| crystal | space group | case | theory | remark | volume [Å³ per atom] | observed |
|---|---|---|---|---|---|---|
| NiRh<sub>3</sub> | P-6m2 | - | LDA | not the ground state; doubtful | 13 | - |
| Zn<sub>2</sub>Ba<sub>3</sub>As<sub>4</sub> | C2/m | - | r2SCAN+SOC | - | 28 | volume = 28.08 Å³/atom (296 K, diffraction) |
| Sn<sub>2</sub>Te<sub>2</sub>Se | C2/m | - | vdW-DF2 | - | 35 | - |
| strontium zincate (SrZnO<sub>2</sub>) | R-3m | biaxial ε<sub>∥</sub> = -2.4%, (0001) plane | PBEsol+D3(BJ) | - | 17 | unstrained SrZnO2 (Pnma): volume = 13.90 Å³/atom (diffraction) |
| Ga<sub>3</sub>NSb<sub>2</sub> | Cm | - | PET-OMAD-S (machine-learned potential) | - | 21 | - |
| NiC<sub>2</sub>N<sub>2</sub>S<sub>2</sub> | C2/m | - | BEEF-vdW | - | 17 | volume = 15.96 Å³/atom (2 K, diffraction) |
| stannite CZGeSe | I-42m | biaxial ε<sub>∥</sub> = -2%, (001) plane | PBEsol | - | 21 | unstrained Cu2ZnGeSe4 (I-42m): volume = 21.73 Å³/atom (diffraction) |
| GaInSTe | P3m1 | - | LDA | - | 27 | - |
| GeSiN2O | Cm | +1.5% biaxial strain in the (001) plane | PBEsol | - | 13 | - |
| Au<sub>4</sub>Hf | I4/m | - | LDA | - | 17 | - |
| SnAl<sub>2</sub>MgO<sub>6</sub> | R3 | biaxial ε<sub>∥</sub> = +1%, (0001) plane | LDA | - | 10 | - |
| AlPt<sub>7</sub> | Fm-3m | - | PBEsol | - | 15 | - |
| Ba<sub>2</sub>N<sub>2</sub>Br | C2/c | - | PBEsol | - | 24 | - |
| zinc metatitanate (ZnTiO<sub>3</sub>) | Cmc2<sub>1</sub> | uniaxial [010] strain of -1.5% | PBEsol | - | 10 | - |
| CdLi<sub>2</sub>GeS<sub>2</sub>Se<sub>2</sub> | C2 | - | optB88-vdW | - | 23 | - |
| cubic germanium(II) telluride | Fm-3m | - | r2SCAN+rVV10 | - | 26 | volume = 27.27 Å³/atom (diffraction) |
| ZrAl<sub>2</sub>PbO<sub>6</sub> | P-3m1 | - | MACE-MPA-0 (machine-learned potential) | - | 12 | - |
| TiTa | P21/m | - | EAM (force field) | - | 18 | - |
| ZnMg<sub>2</sub>P<sub>2</sub> | P3m1 | - | SCAN | - | 18 | - |
| Zn<sub>4</sub>HgTe<sub>5</sub> | R3m | uniaxial [1-100] strain of -1.5% | HSE06 | - | 30 | - |
| GaTi<sub>2</sub>N | R-3m | - | r2SCAN | - | 13 | - |
| CrB-type YGe | - | biaxial ε<sub>∥</sub> = -1.6%, (001) plane | rSCAN | - | 22 | - |
| Rh3Ir | Pm-3m | - | PET-OMat-S (machine-learned potential) | - | 14 | - |
| Bi<sub>2</sub>Zn<sub>4</sub>IBr | I-4 | - | PBEsol | - | 30 | - |
| Hf4ZnGa | I422 | - | r2SCAN | - | 19 | - |
| SnWSSe<sub>3</sub> | Pmn2<sub>1</sub> | - | r2SCAN+rVV10 | - | 23 | - |
| TlKI<sub>2</sub> | R3m | uniaxial [11-20] strain of +1.5% | r2SCAN+SOC | - | 45 | - |
| HgMgSi<sub>2</sub>P<sub>4</sub> | I-4 | - | PBEsol | - | 21 | - |
| Mg6PbO8 | Fm-3m | - | r2SCAN+rVV10 | - | 11 | - |
| Rh<sub>2</sub>ScGe<sub>2</sub> | I4/mmm | - | r2SCAN | - | 17 | - |
| La<sub>6</sub>Sb<sub>3</sub>Se<sub>2</sub>S | C2/m | uniaxial [010] strain of -3% | CHGNet 0.3.0 (machine-learned potential) | - | 31 | - |
| Zn<sub>2</sub>LuSbSO<sub>5</sub> | P1 | - | PBEsol | - | 13 | - |